Calculated properties

Crystal & Space group & Case & Method & Remark & Result & measured \\
\hline
trigonal Cd$_2$OSe & No. 156 & at 1 GPa & HSE06 & - & calculated energy gap 0.00 eV & - \\
tetragonal scheelite bismuth orthovanadate & - & +1% biaxial strain in the (001) plane & r²SCAN & - & average volume per atom 12.8 A^3/atom & unstrained BiVO4 (Pbcn): volume = 13.51 Å³/atom (diffraction) \\
Gd3 K2 Rb1 S6 & C2/m & - & r²SCAN & without LO-TO splitting & highest Γ-point phonon frequency 268 cm⁻¹ & - \\
orthorhombic germanium monoselenide (GeSe) & No. 31 & - & optB88-vdW & without LO-TO splitting & highest Γ-point phonon frequency 156 cm⁻¹ & GeSe (gamma, hexagonal layered, P63mc): highest zone-centre phonon = 269 cm⁻¹ (Raman spectroscopy) \\
Cu2CdSiS4 & Pmn21 & at 5 GPa & r²SCAN & - & distance from cadmium to the furthest atom in its first coordination sphere 2.513 Å; relative change in volume ΔV/V$_0$ -5.315 % & - \\
tetragonal LaPdGe$_2$Si & No. 107 & - & GGA-PBEsol & without LO-TO splitting & highest Γ-point phonon frequency 347 cm⁻¹ & - \\
orthorhombic Cd$_2$HgMgSe$_4$ & No. 25 & - & MACE-MPA-0 (machine-learned potential) & - & average volume per atom 29.7 A^3/atom & - \\
Mg3HgS4 & Cmmm & - & HSE06 & - & calculated minimum vertical band gap 1.152 eV & - \\
cubic Sr$_3$InO & No. 221 & - & GGA-PBEsol & - & softest optical mode frequency at q = 0 (negative if unstable) 84.26 cm⁻¹; EPC constant λ 0.504; electronic mean free path at T = 300 K 3.416 nm & - \\
rhombohedral K$_5$AuBi$_2$ & No. 166 & - & GGA-PBEsol & doubtful & hole eff. mass (directional harmonic avg.) 0.672 mₑ & - \\
YNiGe2 & Amm2 & - & PET-OMat-S (machine-learned potential) & - & softest optical mode frequency at q = 0 (negative if unstable) 15.17 cm⁻¹ & - \\
trigonal ZnCd$_2$Se$_3$ & No. 156 & -1% uniaxial strain along [0001] & r²SCAN & - & average volume per atom 26.6 A^3/atom & - \\
tetragonal Mg$_2$NbIn & No. 123 & - & SOGGA11 & - & calculated energy gap 0.00 eV & - \\
tetragonal Y$_2$MoNbSi$_2$ & No. 115 & - & r²SCAN & - & ΔH$_f$ -0.68 eV atom⁻¹ & - \\
rhombohedral Ti$_2$PdTe$_3$Se$_3$ & No. 146 & - & vdW-DF3-opt2 & - & ΔH$_f$ -0.69 eV atom⁻¹ & - \\
trigonal CaMg$_2$AsBi & No. 156 & - & GGA-PBEsol & without LO-TO splitting & highest Γ-point phonon frequency 259 cm⁻¹ & - \\